Calculated properties

Crystal  Space group  System  Functional  Result  expt.
CrGeO4  I41md  neutral Cr vacancy, Cr-rich  r2SCAN+U  formation energy 10.67 eV  -
Cu2 Mg1 O4  I4_1/a  -  the study of doping limits (r2SCAN, against HSE06's band edges)  p-type doping limit above the valence-band top 0.55 eV; n-type doping limit below the conduction-band bottom -1.08 eV; lower doping limit -1.08 eV  -
weberite-type La3TaO7  Cmcm  -  r2SCAN+rVV10  shear modulus 73 GPa; Young's modulus 185 GPa  -
Zn2SnO4 (zinc orthostannate)  R-3  (10-10) slab  DFT-r2SCAN  surface energy 0.75 J/m²  -
Cu2 Hg1 S4 Sn1  I-42m  -  DFT-HSE06  theoretical band gap 0.69 eV  band gap = 0.9 eV (powder, diffuse reflectance)
MnTi4S8  P-3m1  -  r2SCAN+rVV10  formation energy -1.46 eV per atom  -
O12 Ru1 S4 Zn15  Cm  -  DFT-r2SCAN  formation energy -1.29 eV per atom  -
Fe11O12  P-1  -  r2SCAN+U  energy of a vacancy of O in a face 3.17 eV  -